DFT results

PbSn₃Se₄ (Pm-3m) was studied in GGA-PBEsol, where its ρ equals 6.829 g/cm3, its nearest-neighbor distance averaged over all atoms equals 2.990 angstrom, its a equals 5.980 angstrom, its mean separation ⟨d⟩ between lead and its 6 closest neighbors equals 2.990 angstrom and its mean separation ⟨d⟩ between tin and its 6 closest neighbors equals 2.990 angstrom.

Hg₄Cd₄Te₃SSe₄ (R3m) was studied in GGA-PBEsol, where its ρ equals 6.787 g/cm3, its nearest-neighbor distance averaged over all atoms equals 2.648 angstrom, its a equals 8.832 angstrom, its lattice constant c equals 21.54 angstrom, its mean separation ⟨d⟩ between sulfur and its 4 closest neighbors equals 2.582 angstrom and its mean separation ⟨d⟩ between tellurium and its 4 closest neighbors equals 2.783 angstrom.

AuCu3-type Sn₃La was studied in GGA-PBE, where its ρ equals 7.341 g/cm3, its nearest-neighbor distance averaged over all atoms equals 3.408 angstrom, its a equals 4.820 angstrom and its mean separation ⟨d⟩ between tin and its 12 closest neighbors equals 3.408 angstrom. Experimentally, it has a = 4.774 Å (quoted from Gambino et al.).

Within r²SCAN, ZnMg₂As₂P₄ (P-42m) is found to have a ρ of 3.295 g/cm3, a nearest-neighbor distance averaged over all atoms of 2.486 angstrom, an a of 5.808 angstrom, a lattice constant c of 5.792 angstrom, a mean separation ⟨d⟩ between magnesium and its 4 closest neighbors of 2.563 angstrom and a mean separation ⟨d⟩ between zinc and its 4 closest neighbors of 2.444 angstrom.

Within GGA-PBEsol, GaIn₂AlAs₂Sb₂ (Pmm2) is found to have a ρ of 5.246 g/cm3, a nearest-neighbor distance averaged over all atoms of 2.580 angstrom, an a of 4.292 angstrom, a unit cell dimension b of 8.680 angstrom, a lattice constant c of 6.114 angstrom and a mean separation ⟨d⟩ between indium and its 4 closest neighbors of 2.713 angstrom.

Within GGA-PBEsol, YGa3Sc6N10 (Pm) is found to have a ρ of 5.288 g/cm3, a nearest-neighbor distance averaged over all atoms of 2.146 angstrom, an a of 7.022 angstrom, a unit cell dimension b of 4.490 angstrom, a lattice constant c of 7.050 angstrom and a lattice parameter β (conventional cell) of 90.04 degrees.

Ag₃LiSe₂ (C2/m) was studied in GGA-PBEsol, where its ρ equals 6.785 g/cm3, its nearest-neighbor distance averaged over all atoms equals 2.619 angstrom, its a equals 15.33 angstrom, its unit cell dimension b equals 4.140 angstrom, its lattice constant c equals 8.688 angstrom and its lattice parameter β (conventional cell) equals 119.8 degrees.

Al₃GaIn₂P₆ (P31m) was studied in GGA-PBEsol, where its ρ equals 3.576 g/cm3, its nearest-neighbor distance averaged over all atoms equals 2.385 angstrom, its a equals 6.841 angstrom, its lattice constant c equals 6.486 angstrom, its mean separation ⟨d⟩ between indium and its 4 closest neighbors equals 2.519 angstrom and its mean separation ⟨d⟩ between gallium and its 4 closest neighbors equals 2.341 angstrom.

Li₃Sr (Fm-3m) was studied in GGA-PBEsol, where its ρ equals 1.523 g/cm3, its nearest-neighbor distance averaged over all atoms equals 3.373 angstrom, its a equals 7.791 angstrom, its mean separation ⟨d⟩ between strontium and its 8 closest neighbors equals 3.373 angstrom and its mean separation ⟨d⟩ between lithium and its 8 closest neighbors equals 3.373 angstrom.

Within GGA-PBEsol, ScAl3O6 (R3) is found to have a ρ of 3.992 g/cm3, a nearest-neighbor distance averaged over all atoms of 1.887 angstrom, an a of 4.918 angstrom, a lattice constant c of 13.22 angstrom and a mean separation ⟨d⟩ between aluminum and its 6 closest neighbors of 1.930 angstrom.

Within GGA-PBEsol, Sc₂Ga₄InYN₈ (I-4m2) is found to have a ρ of 5.333 g/cm3, a nearest-neighbor distance averaged over all atoms of 2.016 angstrom, an a of 6.678 angstrom, a lattice constant c of 9.561 angstrom, a mean separation ⟨d⟩ between indium and its 4 closest neighbors of 2.154 angstrom and a mean separation ⟨d⟩ between yttrium and its 4 closest neighbors of 2.186 angstrom.

Al6In2Te2Se3S3 (P3m1) was studied in PBE+D3(BJ), where its ρ equals 3.932 g/cm3, its nearest-neighbor distance averaged over all atoms equals 2.515 angstrom, its a equals 3.829 angstrom, its lattice constant c equals 32.59 angstrom, its mean separation ⟨d⟩ between indium and its 4 closest neighbors equals 2.558 angstrom and its mean separation ⟨d⟩ between aluminum and its 4 closest neighbors equals 2.533 angstrom.

Within GGA-PBEsol, TiHfPbSrO₆ (I-4) is found to have a ρ of 8.038 g/cm3, a nearest-neighbor distance averaged over all atoms of 2.102 angstrom, an a of 5.620 angstrom, a lattice constant c of 8.072 angstrom, a mean separation ⟨d⟩ between strontium and its 12 closest neighbors of 2.831 angstrom and a mean separation ⟨d⟩ between lead and its 12 closest neighbors of 2.833 angstrom.

Bi₂Pt₂ScY (P-4m2) was studied in GGA-PBEsol, where its ρ equals 11.12 g/cm3, its nearest-neighbor distance averaged over all atoms equals 2.824 angstrom, its mean separation ⟨d⟩ between yttrium and its 4 closest neighbors equals 2.878 angstrom and its mean separation ⟨d⟩ between scandium and its 4 closest neighbors equals 2.797 angstrom.

GaInO₃ (R32) was studied in GGA-PBEsol, where its ρ equals 6.886 g/cm3, its nearest-neighbor distance averaged over all atoms equals 2.031 angstrom, its a equals 5.284 angstrom, its lattice constant c equals 13.92 angstrom and its mean separation ⟨d⟩ between gallium and its 6 closest neighbors equals 2.028 angstrom.

Al₂GaInO₆ (R32) was studied in GGA-PBE, where its ρ equals 5.443 g/cm3, its nearest-neighbor distance averaged over all atoms equals 1.949 angstrom, its a equals 5.095 angstrom, its lattice constant c equals 27.23 angstrom and its mean separation ⟨d⟩ between indium and its 6 closest neighbors equals 2.153 angstrom.

SnHfGeSi₃N₈ (Pm) was studied in GGA-PBEsol, where its ρ equals 5.381 g/cm3, its nearest-neighbor distance averaged over all atoms equals 1.798 angstrom, its a equals 7.823 angstrom, its unit cell dimension b equals 3.103 angstrom, its lattice constant c equals 7.949 angstrom and its lattice parameter β (conventional cell) equals 115.1 degrees.

InGa₃P₃As (P1) was studied in GGA-PBEsol, where its ρ equals 4.646 g/cm3, its nearest-neighbor distance averaged over all atoms equals 2.383 angstrom and its mean separation ⟨d⟩ between indium and its 4 closest neighbors equals 2.520 angstrom.

Al₃InAs₂P₂ (C2) was studied in GGA-PBEsol, where its ρ equals 3.722 g/cm3, its nearest-neighbor distance averaged over all atoms equals 2.412 angstrom, its a equals 12.63 angstrom, its unit cell dimension b equals 5.669 angstrom, its lattice constant c equals 5.670 angstrom and its lattice parameter β (conventional cell) equals 116.5 degrees.

Within GGA-PBEsol, Ni₃CoYB (C222) is found to have a ρ of 7.789 g/cm3, a nearest-neighbor distance averaged over all atoms of 2.215 angstrom, an a of 4.905 angstrom, a unit cell dimension b of 8.496 angstrom, a lattice constant c of 6.850 angstrom and a mean separation ⟨d⟩ between nickel and its 2 closest neighbors of 2.160 angstrom.

MgO was studied in r²SCAN, where its ρ equals 3.602 g/cm3 and its mean separation ⟨d⟩ between magnesium and its 6 closest neighbors equals 2.102 angstrom. Experiment gives MgO (Fm-3m) a density of 3.6 g/cm³ (periclase, cubic).

ZnMg₇Cd₂Te₁₀ (Pm) was studied in GGA-PBEsol, where its ρ equals 4.369 g/cm3, its nearest-neighbor distance averaged over all atoms equals 2.758 angstrom, its a equals 7.862 angstrom, its unit cell dimension b equals 4.537 angstrom, its lattice constant c equals 18.69 angstrom and its lattice parameter β (conventional cell) equals 98.08 degrees.

Within r²SCAN, Cu₅SbAsO₁₀ (P1) is found to have a ρ of 5.536 g/cm3, a nearest-neighbor distance averaged over all atoms of 1.829 angstrom, an a of 5.210 angstrom, a unit cell dimension b of 6.254 angstrom, a lattice constant c of 6.401 angstrom and a mean separation ⟨d⟩ between arsenic and its 4 closest neighbors of 1.704 angstrom.

Within GGA-PBEsol, Sn2SiGeO8 (Pmmm) is found to have a ρ of 6.136 g/cm3, a nearest-neighbor distance averaged over all atoms of 1.906 angstrom, an a of 3.009 angstrom, a unit cell dimension b of 6.415 angstrom, a lattice constant c of 6.536 angstrom and a mean separation ⟨d⟩ between germanium and its 6 closest neighbors of 1.961 angstrom.